| crystal | symmetry | system | method | remark | result | experiment |
|---|---|---|---|---|---|---|
| Sb₂SSeI₂ | No. 31 | - | PBE+D3 | - | theoretical largest energy gap near the Fermi level 1.432 eV; theoretical E_LUMO − E_HOMO 1.432 eV | - |
| BaS₃ (barium trisulfide) | No. 113 | - | DFT-LDA | - | theoretical largest energy gap near the Fermi level 1.279 eV; theoretical E_LUMO − E_HOMO 1.279 eV | BaS3 (P-421m): band gap 2.51 eV (nanostructure, diffuse reflectance) |
| pyrite-type zinc diselenide | - | arsenic-on-selenium substitution (As_Se), 1 in 16 | DFT (PBEsol) | - | theoretical largest energy gap near the Fermi level 0.540 eV; theoretical E_LUMO − E_HOMO 0.000 eV | - |
| Ba₂Sr₂MoRuO₈ | No. 38 | neutral missing barium atom (v_Ba) (site 1 of 2), 28-atom cell | HSE03 | doubtful | theoretical largest energy gap near the Fermi level 0.643 eV | - |
| cubic aluminium fluoride | - | - | HSE06@PBE | - | theoretical largest energy gap near the Fermi level 9.757 eV; theoretical E_LUMO − E_HOMO 9.757 eV | AlF3 (R-3c): band gap 11.0 eV (approximate value) |
| rutile germania | No. 136 | boron-on-germanium substitution (B_Ge), 1 in 8 | DFT (PBEsol) | - | theoretical largest energy gap near the Fermi level 2.095 eV; theoretical E_LUMO − E_HOMO 0.000 eV | undoped GeO2 (rutile, P42/mnm): band gap 4.6 eV |
| ordered Hf₀.₅Zr₀.₅GeO₄ | No. 5 | - | DFT (r2SCAN) | - | theoretical largest energy gap near the Fermi level 4.697 eV; theoretical E_LUMO − E_HOMO 4.697 eV | - |
| ordered Cd₀.₂₅Zn₀.₇₅S₀.₇₅Se₀.₂₅ | No. 8 | - | hybrid DFT (HSE06) | - | theoretical largest energy gap near the Fermi level 2.623 eV; theoretical E_LUMO − E_HOMO 2.623 eV | - |
| BaSrTiSnO₆ | No. 25 | neutral titanium self-interstitial (Tiᵢ), 30-atom cell | DFT (r2SCAN) | - | theoretical largest energy gap near the Fermi level 3.247 eV; theoretical E_LUMO − E_HOMO 0.228 eV | - |
| rock-salt rubidium bromide | - | neutral rubidium self-interstitial (Rbᵢ), 32-atom cell | DFT (PBEsol) | doubtful: the moment doesn't fit the electron count, so bands are partly filled on this k-mesh | theoretical largest energy gap near the Fermi level 4.137 eV; theoretical E_LUMO − E_HOMO 0.000 eV | undoped RbBr (rocksalt, Fm-3m): band gap 7.4 eV |
| ordered Sn₀.₅Ge₀.₅S₁.₅Se₀.₅ | No. 1 | chlorine-on-sulfur substitution (Cl_S) (site 1 of 3), 1 in 18 | r²SCANh | doubtful | theoretical largest energy gap near the Fermi level 1.271 eV | - |
| ordered Sn₀.₅Ge₀.₅O₂ | No. 65 | nitrogen-on-oxygen substitution (N_O) (next to 1 Ge and 2 Sn), 1 in 16 | HSE06@PBE | - | theoretical largest energy gap near the Fermi level 2.394 eV; theoretical E_LUMO − E_HOMO 2.394 eV; net spin magnetization integrated over the cell 1 μ_B; largest local magnetic moment (spin contribution) 0.293 μ_B | - |
| Li₂TaSbO₆ | No. 146 | - | r²SCAN0 | - | theoretical largest energy gap near the Fermi level 5.958 eV; theoretical E_LUMO − E_HOMO 5.958 eV | - |
| Cd₃S₂Te | No. 156 | neutral missing tellurium atom (v_Te), under -3% of biaxial strain in the (0001) plane (on the ordered crystal's own axes), 24-atom cell | PBEsol0 | - | theoretical largest energy gap near the Fermi level 2.057 eV; theoretical E_LUMO − E_HOMO 2.057 eV | - |
| ordered ZnS₀.₆Se₀.₄ | No. 160 | gallium-on-zinc substitution (Ga_Zn) (site 4 of 5), 6.67% Ga | HSE06+D3(BJ) | doubtful: the k-mesh, or the interpolation on it, may be too coarse | theoretical largest energy gap near the Fermi level 1.924 eV; net spin magnetization integrated over the cell 0.500 μ_B; largest local magnetic moment (spin contribution) 0.159 μ_B | - |
| BaTiTe2H2 | Pmm2 | neutral Te vacancy (10-fold site), under +0.75% of biaxial strain in the (100) plane (on the ordered crystal's own axes), 24-atom cell | HSEsol | - | theoretical largest energy gap near the Fermi level 0.216 eV; theoretical E_LUMO − E_HOMO 0.216 eV | - |
| Al3GaN4 | Pm-3m | neutral Al-on-Ga antisite, 32-atom cell | HSE06@PBE | - | theoretical largest energy gap near the Fermi level 3.671 eV; theoretical E_LUMO − E_HOMO 3.671 eV | Al3GaN4 (alloy, P63mc): band gap 5.2 eV (film, doped, 295 K, photoluminescence) |
| Zn₆STe₅ | No. 115 | - | PBEsol+D3 | - | theoretical largest energy gap near the Fermi level 1.233 eV; theoretical E_LUMO − E_HOMO 1.233 eV | - |
| CuAlTi₂O₆ | No. 146 | - | B3LYP | - | theoretical largest energy gap near the Fermi level 2.528 eV; theoretical E_LUMO − E_HOMO 2.528 eV | - |
| HfSn2S5Se | P3m1 | - | r²SCAN+D3(BJ) | - | theoretical largest energy gap near the Fermi level 1.066 eV; theoretical E_LUMO − E_HOMO 1.066 eV | - |
| ordered Cd₀.₅Zn₀.₅Te | No. 1 | - | HSE06@PBE | - | theoretical largest energy gap near the Fermi level 1.623 eV; theoretical E_LUMO − E_HOMO 1.623 eV | - |
| ordered Ge₀.₁₂₅Si₀.₈₇₅ | No. 6 | - | DFT (r2SCAN) | - | theoretical largest energy gap near the Fermi level 0.508 eV; theoretical E_LUMO − E_HOMO 0.508 eV | - |
| half-Heusler TiCoAs | - | - | PW91 | - | theoretical largest energy gap near the Fermi level 1.287 eV; theoretical E_LUMO − E_HOMO 1.287 eV | - |
| AgAlS2 | P3m1 | P substituting for S (6-fold site), 5.56% P | hybrid DFT (HSE06) | - | theoretical largest energy gap near the Fermi level 1.901 eV; theoretical E_LUMO − E_HOMO 0.000 eV; net spin magnetization integrated over the cell 1 μ_B; largest local magnetic moment (spin contribution) 0.207 μ_B | undoped AgAlS2 (chalcopyrite, I-42d): band gap 3.13 eV |